Simulation summary

| compound | symmetry | case | expt. | theory | remark | result |
|---|---|---|---|---|---|---|
| MoO9W2 | No. 65 | ε_[010] = -2.4%, uniaxial | - | DFT (PBEsol) | - | volume 14.8 Å³ per atom |
| Al3GaIn2N6 | No. 157 | P31m-type order, 33% pairs of dissimilar atoms | - | PET-MAD-S 1.6+D3(BJ) (machine-learned potential) | - | transverse speed of sound in a polycrystal 4.198 km/s; elastic Debye temperature 607.4 K |
| paratellurite (tellurium dioxide) | - | - | shear modulus 18.99 GPa (tetragonal, 298 K, Hill average from single-crystal constants, ultrasonic pulse), Young's modulus 45 GPa, C11 53.2 GPa (paratellurite, 298 K), C12 51 GPa (paratellurite, single crystal, constant electric field), C13 21.2 GPa (paratellurite, 298 K), C33 108.5 GPa (paratellurite, 298 K) | DFT (PBEsol) | - | shear modulus (Hill average) 30.68 GPa; Young's modulus (Hill average) 75.06 GPa; elastic constant C11 60.13 GPa; elastic constant C12 42.56 GPa; elastic constant C13 21.16 GPa; elastic constant C33 123.2 GPa |
| CoPd | R-3m | - | CoPd (alloy, Fm-3m): saturation moment per atom 1.165 μB (magnetic induction) | DFT (r2SCAN) | - | net magnetic moment 1.14 μB per atom |
| CaI2 (calcium iodide) | No. 58 | - | CaI2 (P-3m1): formation enthalpy -127.8 kcal/mol | PW91 | - | formation energy -1.91 eV per atom |
| Ba2LaTaO6 | P4/mmm | - | - | DFT (PBE) | - | volume 17.0 Å³ per atom |
| C2Ge2PbSi3 | No. 38 | - | - | PET-OMat-S (machine-learned potential) | without LO-TO splitting | highest zone-center phonon frequency 781 cm⁻¹ |
| H4PtRb2 | No. 139 | - | - | DFT (PBEsol) | - | shear modulus (Hill average) 7.09 GPa; Young's modulus (Hill average) 18.50 GPa; elastic constant C11 21.48 GPa; elastic constant C12 11.15 GPa; elastic constant C13 11.73 GPa |
| GeNi4Si | No. 187 | - | - | DFT (r2SCAN) | - | volume 11.1 Å³ per atom |
| CoCl2 | P-3m1 | on the lattice of CoBr2 | unstrained CoCl2 (R-3m): optical gap 3.35 eV (single crystal, charge-transfer absorption edge) | hybrid DFT (HSE06) | - | computed band gap 4.31 eV |
| As3Ga5InP3 | No. 156 | - | - | GFN1-xTB (tight binding) | - | volume 23.5 Å³ per atom |
| InTe | P63/mmc | -1.2% biaxial strain in the (0001) plane | InTe (P63/mmc): band gap 1.8 eV (film, 2 layers, scanning tunnelling spectroscopy) | hybrid DFT (HSE06) | - | computed band gap 0.77 eV |
| ReSSe | - | atomically thin sheet, using the WSSe cell parameters | - | DFT (PBE) | doubtful | work function 4.32 eV |
| K3O4RbSe | No. 160 | - | - | DFT (PBE) | - | computed smallest direct gap 1.700 eV |
| N8VW7 | No. 156 | ε_[0001] = +0.75%, uniaxial | - | DFT (PBEsol) | - | computed band gap 0.00 eV |
| Li2CdPb | Fm-3m | - | - | DFT (LDA) | - | lowest optical phonon at the zone centre (negative if imaginary) 85.29 cm⁻¹ |
| NaSbF6 (sodium hexafluoroantimonate) | No. 225 | - | - | DFT (PBE) | - | computed smallest direct gap 4.889 eV |
| HfO6Pb2Sn | No. 107 | 6 GPa | - | DFT (PBEsol) | - | volume 13.4 Å³ per atom |
| GeSiO4 | P63 | -2% biaxial strain in the (0001) plane | - | DFT (PBE) | - | volume 16.5 Å³ per atom |
| Ca2GePd2 | No. 43 | under biaxial strain of +1% in the (100) plane, other dimensions fixed | - | DFT (PBEsol) | - | density of states within about 0.2 eV of the Fermi level 0.340 states/eV per atom; energy relative to the unstrained cell 1.490 meV/atom; mean in-plane stress, positive in tension 1.346 GPa |
| WVO4 | Cmmm | spins alternating (001) planes | - | vdW-DF2 | - | computed band gap 0.00 eV |
| HfN4NbZr2 | No. 65 | - | - | PET-MAD-S 1.6 (machine-learned potential) | - | formation energy -1.75 eV per atom |
| Ag4La2PbZn | No. 166 | - | - | PET-OMAD-S (machine-learned potential) | - | formation energy -0.23 eV per atom |
| Ba2O6PbSn | No. 123 | - | - | DFT (PBEsol) | - | density 7.731 g/cm³; mean distance to the nearest neighbour 2.253 Å; lattice constant a 4.212 Å; lattice constant c 8.433 Å; mean distance from the Sn site to its 6 nearest neighbours 2.083 Å |